Simulation summary

compound & space group & case & theory & remark & E_f [eV per atom] & experimental value \\
\hline
Al7P3As2Sb2 & R3m & - & LDA & doubtful: it includes the strain energy of another functional's geometry & -0.38 & - \\
TiTaC2 & P4/mmm & - & revPBE & - & -0.86 & - \\
La2YAlO6 & P4/mmm & - & PBE & - & -3.06 & - \\
wurtzite GaN & - & - & PBE & - & -0.46 & formation enthalpy -160 kJ/mol, or -0.81 eV/atom (298 K, thermochemical tables) \\
CuSe & - & two-dimensional crystal & LDA & - & 0.15 & - \\
3R-MoSSe & R3m & - & LDA & doubtful: it includes the strain energy of another functional's geometry & -0.90 & - \\
Lu2YAlO6 & I4/m & - & PBEsol & - & -3.20 & - \\
SiGeO4 & Cmmm & - & SevenNet-0 (machine-learned potential) & - & -2.13 & - \\
Cr5Te8 & P-3m1 & - & PBE & - & -0.21 & - \\
Sb2NAs & P-4m2 & - & PW91 & - & 0.57 & - \\
Na2KSe3 & Amm2 & - & SevenNet-l3i5 (machine-learned potential) & - & -0.88 & - \\
LuGe2TaO6 & P4/mmm & - & MACE-MPA-0 (machine-learned potential) & - & -2.10 & - \\
W2N & R-3m & - & PET-OMAD-S (machine-learned potential) & - & -0.29 & W2N (Fm-3m): formation enthalpy -71 kJ/mol (298 K) \\
ZrSnS4 & - & sheet & LDA & doubtful: it includes the strain energy of another functional's geometry & -0.98 & - \\
RbAgFeO2 & Cccm & - & PBE+U & - & -1.08 & - \\
BiSb5Te6 & P3m1 & - & PET-OMAD-S+D3(BJ) (machine-learned potential) & - & -0.10 & - \\
Lu2CH2 & I-4m2 & - & PBEsol & - & -0.17 & - \\
Tm2Fe12Co5 & R-3m & - & PBE & - & -0.05 & - \\
ScGe2SbSe5 & P3m1 & - & PET-MAD-S 1.6 (machine-learned potential) & doubtful: it includes the strain energy of another functional's geometry & -0.66 & - \\
CuPt-ordered In2AsSb & R3m & - & LDA & - & -0.13 & - \\
BaSc2Zr & P-6m2 & - & PET-OMat-S (machine-learned potential) & - & 0.27 & - \\
Ga2SeS & P-6m2 & - & SevenNet-l3i5+D3(BJ) (machine-learned potential) & - & -0.63 & - \\
La2BiAlO6 & I4/m & - & WC & doubtful: it includes the strain energy of another functional's geometry & -2.68 & - \\
ZnHgS2 & P3m1 & - & PET-OMat-S (machine-learned potential) & - & -0.43 & - \\